{"compound": "LaZn2PN4", "space_group": "I-42m", "method": "an estimate of Ce³⁺'s light (PBEsol ΔSCF and a learned potential's force constants)", "estimated Ce³⁺ Stokes shift [eV]": 0.13, "estimated bandwidth of each component of the Ce³⁺ emission doublet at room temperature [meV]": 151}
{"compound": "triclinic lithium manganese oxide Li₂Mn₃O₇", "space_group": "No. 2", "method": "r2SCAN meta-GGA", "mean atomic volume [Å3/atom]": 9.8}
{"compound": "monoclinic manganese niobium sulfide Mn₂NbS₆(0 0 1) surface", "space_group": "No. 12", "method": "r2SCAN meta-GGA", "vacuum work function [eV]": 5.47}
{"compound": "monoclinic silver mercury selenide Ag₂HgSe₂", "space_group": "No. 14", "method": "r²SCAN+rVV10", "heat of formation [eV atom⁻¹]": -0.17}
{"compound": "eta2-CuAl", "space_group": "C2/m", "system": "(010) surface", "method": "r2SCAN meta-GGA", "remark": "on (010), next to Al and Cu", "EFS(H₂ dissociation, adjacent fragments, r²SCAN) [eV]": -0.16}
{"compound": "B19 MoRh(1 1 1) surface", "method": "r2SCAN meta-GGA", "vacuum work function [eV]": 4.67}
{"compound": "Sr5Cr5O14", "space_group": "R-3m", "method": "r²SCAN+rVV10", "heat of formation [eV atom⁻¹]": -2.78}
{"compound": "KInBr3", "space_group": "P-3", "system": "(10-10) surface", "method": "r²SCAN+rVV10", "γ_surf [J/m2]": 0.22}
{"compound": "orthorhombic SnBrCl", "space_group": "No. 62", "method": "evGW0 from r²SCAN", "Eg^dir (evGW₀) [eV]": 4.30}
{"compound": "orthorhombic zinc beryllium oxide Zn₂BeO₃", "space_group": "No. 44", "method": "r2SCAN meta-GGA", "shear modulus [GPa]": 65, "Young's modulus (Y) [GPa]": 174}
{"compound": "Sc4GeTe3", "space_group": "Cmmm", "system": "(010) surface", "method": "r2SCAN meta-GGA", "γ_surf [J/m2]": 0.53}
{"compound": "TiPdSi", "space_group": "Pnma", "method": "r2SCAN meta-GGA", "elongation of the Wulff shape": 1.06, "flatness of the crystal's equilibrium form": 1.01, "Wulff area ratio A_{hkl}/A_total for the dominant form [%]": 30, "area-weighted mean surface energy from the Wulff construction [J/m2]": 2.04, "energy of formation of a 5 nm nanocrystal [eV atom⁻¹]": -0.632, "sphericity (Wulff construction)": 0.95}
{"compound": "orthorhombic Hf₄CN", "space_group": "No. 74", "method": "r2SCAN meta-GGA", "surface energy of the most stable facet and termination [J/m2]": 1.85, "Φ (lowest-energy face, lowest-energy termination) [eV]": 3.67}
{"compound": "trigonal Bi₄GeS₇", "space_group": "No. 164", "method": "r²SCAN+rVV10", "density [g/cm3]": 6.26, "energy relative to competing phases [meV per atom]": 55, "E_coh [eV atom⁻¹]": 3.36}
{"compound": "B2 TmIr(1 1 0) surface", "method": "r2SCAN meta-GGA", "γ_surf [J/m2]": 1.73}
{"compound": "enargite-type Cu₃PS₄", "method": "an optimally tuned hybrid (PBE-based)", "tuned percentage of short-range HF exchange [%]": 24.3, "quadratic spread of the Wannier function used to tune the functional [Å²]": 3.50}
{"compound": "cubic LiSiB", "space_group": "No. 216", "method": "HSE06 hybrid DFT", "mean atomic volume [Å3/atom]": 10.3}
{"compound": "seligmannite (PbCuAsS₃)", "system": "(0 1 0)-oriented surface", "method": "r²SCAN+rVV10", "remark": "may be polar", "γ_surf [J/m2]": 0.49}
{"compound": "low-pressure Mg₃BN₃", "method": "DFT (PBEsol)", "net magnetic moment μ [μ_B/atom]": 0.00}
{"compound": "In24Al7SbP32", "space_group": "P-43m", "method": "HSEsol", "mean atomic volume [Å3/atom]": 24.0}
{"compound": "orthorhombic dysprosium bismuth selenide DyBiSe₃", "space_group": "No. 62", "method": "HSE06 hybrid DFT", "remark": "4f levels left out", "calculated band gap [eV]": 1.91}
{"compound": "tetragonal LaMg₆Ga₂ intermetallic", "space_group": "No. 123", "system": "O interstitial (Oᵢ)", "method": "r2SCAN meta-GGA", "binding energy of an extra oxygen atom to the host lattice [eV]": 4.43, "volume change on inserting one O atom [Å^3]": -3.2, "change in total magnetic moment of the cell on adding one O atom [Bohr magnetons]": 0.00}
{"compound": "hexagonal titanium sulfide TiS", "space_group": "No. 187", "method": "r2SCAN meta-GGA", "B0 [GPa]": 149}
{"compound": "WAl", "space_group": "P4/nmm", "method": "r2SCAN meta-GGA", "B0 [GPa]": 200}
{"compound": "KLiZnS2", "space_group": "I-4m2", "method": "derived from HSE06, and from the study of self-trapping (r²SCAN, with the carrier's self-interaction removed)", "calculated band gap minus the self-trapped hole level depth [eV]": 3.04}
{"compound": "Zr3OsO", "space_group": "Cmcm", "method": "r2SCAN meta-GGA", "area-weighted mean surface energy from the Wulff construction [J/m2]": 1.79, "Wulff area ratio A_{hkl}/A_total for the dominant form [%]": 22, "flatness of the crystal's equilibrium form": 1.2, "elongation of the Wulff shape": 1.03, "sphericity (Wulff construction)": 0.94, "energy of formation of a 5 nm nanocrystal [eV atom⁻¹]": -1.181}
{"compound": "Ag2MgGeSe4", "space_group": "I-4", "method": "DD-r²SCANH with spin-orbit coupling", "calculated band gap [eV]": 1.77}
{"compound": "C15 HfW2", "space_group": "Fd-3m", "method": "r2SCAN meta-GGA", "net magnetic moment μ [μ_B/atom]": 0.00}
{"compound": "rhombohedral indium zirconium telluride InZr₄Te₈", "space_group": "No. 166", "method": "r²SCAN+rVV10", "mean atomic volume [Å3/atom]": 32.6}
{"compound": "orthorhombic strontium tungsten oxide Sr₅W₃O₁₄", "space_group": "No. 41", "method": "r2SCAN meta-GGA", "net magnetic moment μ [μ_B/atom]": 0.00}
{"compound": "monoclinic manganese vanadium oxide Mn₂VO₅", "space_group": "No. 15", "method": "r²SCAN+rVV10", "heat of formation [eV atom⁻¹]": -2.31}
{"compound": "cubic Sc₂RhIn intermetallic", "space_group": "No. 225", "method": "r2SCAN meta-GGA", "density [g/cm3]": 6.60, "energy relative to competing phases [meV per atom]": 134, "E_coh [eV atom⁻¹]": 4.66, "electronic density of states at the Fermi level N(EF) [per eV per atom]": 0.55}